DFT results

With HSE, we obtain for the neutral O vacancy (V_O) (2-fold site) in zinc metatitanate (ZnTiO3) (P-1) (periodic cell with 30 atoms) an average outward relaxation of the first-neighbor shell around the defect of -0.174 Å and a maximum host-atom displacement of 0.538 Å.
Calculations on a Re-for-Bi substitution (Re_Bi) in Bi2Ge3O9 (P63/m) (sublattice concentration 1/4) with DFT-LDA (remark: doubtful: it includes the strain energy of another functional's geometry) yield a substitution energy E_sub of 3.61 eV.
Calculations on a neutral Sc-on-In antisite (Sc_In) in ScPd5In2 (I4/mmm) (32-site supercell, all Δμ = 0 relative to the elemental phases) with HSE (remark: doubtful: it includes the strain energy of another functional's geometry) yield a defect formation energy of -1.11 eV.
Calculations on Mg2VRh5B2 (P4/mbm) with PBEsol+DMFT yield a largest long-lived d-shell local moment in the paramagnetic state of 0.510 μB and a maximum short-time (τ = 0) d-shell moment of 1.868 μB.
Calculations on a (001)-oriented LaFeSi2 surface (Cmcm) (8.0-Å-thick slab) with GGA-PBEsol yield a magnetization M of 0.34 Bohr magnetons per atom.
With HSE, we obtain for a (100)-oriented Pb4SnS5 surface (I4/m) (13.9-Å-thick slab) a computed band-gap energy of 0.70 eV. Experiment gives bulk Pb0.8Sn0.2S (alloy, Pnma) a band gap of 1.22 eV (295 K, diffuse reflectance).
With HSE, we obtain for L21 NbRu2Al a D(E) averaged from about 0.4 eV below to about 0.4 eV above EF of 0.025 states/eV per atom.
With GGA-PBEsol, we obtain for Hf3Ti2NbO10 (Cm) a D(E) averaged from about 0.4 eV below to about 0.4 eV above EF of 0.330 states/eV per atom, a near-EF spin polarization of 40.47 % and a maximum atom-resolved spin moment of 0.861 μB.
Calculations on SnSi4C3Ge2 (Imm2) with DFT-LDA yield a D(E) averaged from about 0.2 eV below to about 0.2 eV above EF of 0.165 states/eV per atom.
With DFT-LDA, we obtain for Sc4GeBiTe2 (P2/m) a D(E) averaged from about 0.4 eV below to about 0.4 eV above EF of 0.409 states/eV per atom.
Calculations on Ba4CuAgAu8Sb6 (I-42m) with GGA-PBEsol yield a formation energy from the elements of -0.58 eV per atom.
With GGA-PBEsol, we obtain for the (110) surface of MgLaAgIn (F-43m) (10.3 Å film) a surface energy σ of 0.91 J m-2.